Simulation summary

LAK run on TaCu3 (P63/mmc) finished: density of states within about 0.2 eV of the Fermi level = 0.771 states/eV per atom
PBEsol run on body-centered cubic Mo, +3% [001] uniaxial strain finished: density of states within about 0.2 eV of the Fermi level = 0.645 states/eV per atom, mean Fermi velocity = 7.746 10⁵ m/s, Drude plasma energy (mean over directions) = 8.624 eV, Drude plasma energy (in the basal plane) = 8.651 eV, Drude plasma energy (along c) = 8.570 eV, resistivity times mean free path, ρλ (mean over directions) = 6.010 10⁻¹⁶ Ω m²; vs experiment: Mo (Im-3m): product of resistivity and mean free path = 7.7 10⁻¹⁶ Ω m² (film, 295 K, by Fuchs' model, Fuchs-Sondheimer fit of resistivity against thickness); unstrained Mo (Im-3m): plasma energy = 5.78 eV (from infrared Drude fit, optical), plasma energy = 7.46 eV (Drude fit by eye to infrared optical constants), plasma energy = 7.2 eV (295 K, Drude fit)
r2SCAN run on IrPt3 (P4/mmm) (remark: doubtful) finished: density of states within about 0.2 eV of the Fermi level = 1.483 states/eV per atom
HSE03 run on Ga2AlP2As (P-3m1) finished: density of states within about 0.2 eV of the Fermi level = 0.304 states/eV per atom
PBEsol run on SrMgZnAl2 (I-4m2) finished: density of states within about 0.2 eV of the Fermi level = 0.455 states/eV per atom, shear modulus (Hill average) = 27.62 GPa, Young's modulus (Hill average) = 69.51 GPa, elastic constant C11 = 75.31 GPa, elastic constant C12 = 27.41 GPa, elastic constant C13 = 37.24 GPa
PBEsol run on BaGa2Sb (P4mm) finished: density of states within about 0.2 eV of the Fermi level = 0.339 states/eV per atom, mean Fermi velocity = 4.970 10⁵ m/s, shear modulus (Hill average) = 20.63 GPa, Young's modulus (Hill average) = 52.06 GPa, elastic constant C11 = 58.27 GPa, elastic constant C12 = 18.98 GPa
HISS run on TiPt6Pd (P4/mmm) finished: density of states within about 0.2 eV of the Fermi level = 0.635 states/eV per atom
HSE06 run on rock-salt TaC (Fm-3m), -0.8% biaxial strain in the (110) plane finished: density of states within about 0.2 eV of the Fermi level = 0.248 states/eV per atom, mean Fermi velocity = 11.98 10⁵ m/s, energy relative to the unstrained cell = 3.162 meV/atom, mean in-plane stress, positive in tension = -5.923 GPa